Computed values

AgPbOBr in P4/nmm by HSE06+D3 -> computed direct gap Eg^dir 1.26 eV, volumetric mass density 6.74 g cm⁻³, E_hull (compound itself excluded from the hull) 99 meV per atom
ZnSe, doped with 10^18 cm⁻³ Li, grown at 1000 °C with anion share 1 by our DFT code (r2SCAN) -> log10 hole carrier concentration (cm-3) 18.16, log10 dopant solubility [cm^-3] 20.61, supersaturation Δμ -1.03 eV
rhombohedral CaMo2N3 in R3m by r2SCAN+rVV10 -> magnetic moment per atom 0.00 Bohr magnetons per atom
monoclinic Cs4Li3F7 in C2/c by r²SCAN -> magnetic moment per atom 0.00 Bohr magnetons per atom
niobium-doped WS2 with a dopant concentration of 10^20.55 cm⁻³, annealed at 425 °C after growth at 925 °C, an anion share of 0.7 and a hydrogen partial pressure of 10^−3.5 bar by VASP (PBEsol with hybrid band edges) (remark: hydrogen from H2 or its compound with the anion, whichever gives it the lower chemical potential) -> log10 hole carrier concentration (cm-3) 20.55, acceptor transition level relative to the VBM 0.186 eV, supersaturation Δμ 0.173 eV
proustite Ag3AsS3 by HSE06 -> computed direct gap Eg^dir 2.42 eV [measured: smallest direct gap 2.17 eV (optical absorption)]
GaP with 1×10¹³ cm⁻³ Mg at +0.45% strain by VASP (r2SCAN) -> binding energy 46.0 meV, root-mean-square radius 2.45 nm, temperature of free-carrier freeze-out 52.1 K
Cl, F and H on +3%-strained Si(111) at one-third monolayer each by our DFT code (LDA) -> surface grafting energy -0.523 eV per site, ionization potential 5.63 eV